Computed values

Calculations on Nb3HfO8 in Cmmm with MACE-MPA-0 (machine-learned potential) yield a G_H of 77.50 GPa and a Hill Young's modulus E_H of 208.5 GPa.
With SCAN, we obtain for W4MoN5 in P-6m2 (+0.5% uniaxial strain along [0001]) a N(E) within ~0.2 eV of E_F of 0.511 states/eV per atom.
With PBE, we obtain for Ti3Si3N8 in R-3m an atomic volume of 9.8 Å^3/atom.
Calculations on A15 GaV3 with PBEsol yield a lattice parameter a of 4.742 Å, a crystal density of 6.933 g/cm3 and an avg. NN distance r_NN of 2.441 Å. When it is measured, a = 4.826 Å and the density is 6.64 g/cm³ (x-ray lattice parameters).
With LAK, we obtain for NbNi9Ga2 in P4/mmm (-2% biaxial strain in the (001) plane) (remark: doubtful: the average over energy may be far from the value at the Fermi level itself, and can even change the other way) a N(E) within ~0.4 eV of E_F of 0.513 states/eV per atom.
With PBE, we obtain for MoNb in Pm-3m a N(E) within ~0.2 eV of E_F of 0.595 states/eV per atom, an average Fermi velocity of 8.262 10⁵ m/s, a G_H of 80.66 GPa, a Hill Young's modulus E_H of 215.3 GPa, a Drude ħω_p (rms average over x, y and z) of 8.227 eV and a directionally averaged resistivity–mean free path product of 6.441 10⁻¹⁶ Ω m².
With PBE, we obtain for Ti4CN3 in Cmmm (under uniaxial strain of +1.2% in the [001] direction) a lattice parameter a of 6.020 Å, a cell length b of 8.530 Å, a c lattice constant of 3.053 Å, a crystal density of 5.201 g/cm3, an avg. NN distance r_NN of 2.128 Å and a minimum first-shell distance around N of 2.132 Å.
Calculations on Al2GaN3 in P3m1 (biaxial ε_∥ = +2%, (0001) plane) with PBE+D3(BJ) yield a theoretical lowest direct bandgap of 2.746 eV. In experiments on Al2GaN3 (alloy, P63mc), the band gap is 4.87 eV (film, optical transmittance and reflectance).
With PBE, we obtain for orthorhombic NiGe in Pnma (-3% biaxial strain in the (010) plane, other dimensions held) (remark: doubtful) an E(ε) − E(0) of 24.14 meV atom⁻¹.
With TPSS, we obtain for GdOBr in P4/nmm a largest local spin magnetic moment μ_spin of 6.696 μB.
With PBE+rVV10L, we obtain for WMo in Cmmm (remark: doubtful: it includes the strain energy of another functional's geometry) an E_f of 0.00 eV/atom.
With PBEsol, we obtain for Cu3Fe3Sb2 in P-4m2 a N(E) within ~0.2 eV of E_F of 0.743 states/eV per atom, an electron spin polarization in an energy window around E_F of -52.57 % and a largest local spin magnetic moment μ_spin of 2.493 μB.
Calculations on In3Au2Pd in Cmmm (biaxial ε_∥ = -1%, (100) plane) with PBEsol (remark: doubtful) yield a N(E) within ~0.4 eV of E_F of 0.368 states/eV per atom and an E(ε) − E(0) of 1.536 meV atom⁻¹.
With PET-MAD-S 1.6 (machine-learned potential), we obtain for TaSiCSn in Pmm2 (P = 10 GPa) an atomic volume of 15.7 Å^3/atom.
With PBEsol, we obtain for Ge5Sn in P2/m a N(E) within ~0.4 eV of E_F of 0.075 states/eV per atom.
With SCAN, we obtain for Si2GeO6 in C222 a theoretical bandgap of 5.23 eV.